Computed values

ZrAgKF$_6$ (space group P312, no. 149), at 20 GPa by r2SCAN+rVV10 => average volume per atom 12.4 Å³/atom
SnBi$_{12}$O$_{20}$ (space group I23, no. 197) by MACE-MPA-0 (machine-learned potential) => ΔH$_f$ -1.41 eV/atom
Pt$_3$NiLa$_4$Si$_4$ (space group C2, no. 5), at 1.5 GPa by PBEsol+DMFT => theoretical E$_{gap}$ 0.00 eV
V$_2$GeN (space group P6$_3$/mmc, no. 194) by r2SCAN meta-GGA => mean density of states in a window of roughly ±0.2 eV centred on E$_F$ 0.843 states/eV per atom
ZnCu$_2$GeTe$_3$S (space group Cm, no. 8), +3.6% uniaxial strain along [010], other dimensions held by r2SCAN meta-GGA => strain energy E$_s$ 10.05 meV per atom, σ (uniaxial, tension positive) 3.445 GPa
AgCu$_3$ (space group I4/mmm, no. 139) by GGA-PBEsol => min. optical phonon freq. at Γ (imag. as negative) 126.9 cm⁻¹, phonon resistivity ρ$_{ph}$ perpendicular to c at T = 300 K 2.133 μΩ cm, phonon resistivity ρ$_{ph}$ parallel to c at T = 300 K 1.979 μΩ cm, dimensionless electron–phonon coupling λ$_{el}$-ph 0.139, electronic mean free path ℓ at 300 K 36.44 nm
Ba$_3$P$_2$S$_8$ (space group R$\bar{3}$m, no. 166) by HSE06 hybrid DFT => theoretical E$_{gap}$ 2.73 eV
InScCu$_2$S$_3$Te (space group P1, no. 1) by HISS => average volume per atom 23.1 Å³/atom
Al$_2$In$_2$As$_3$Sb (space group R3m, no. 160), +2% uniaxial strain along [1-100] by GGA-PBEsol => strain energy E$_s$ 2.125 meV per atom, σ (uniaxial, tension positive) 1.362 GPa
Cs2PdF6 (space group P-3m1), at 20 GPa by r2SCAN meta-GGA => average volume per atom 13.6 Å³/atom [experiment: Cs2PdF6 (Fm-3m) at ambient pressure: volume 20.25 Å³/atom (diffraction)]
MoSi$_2$ (space group P4/mmm, no. 123), on the lattice of FeSi2 by GGA-PBEsol => min. optical phonon freq. at Γ (imag. as negative) 229.6 cm⁻¹
PdV$_2$ (space group C2/m, no. 12) by GGA-PBEsol => mean density of states in a window of roughly ±0.4 eV centred on E$_F$ 1.025 states/eV per atom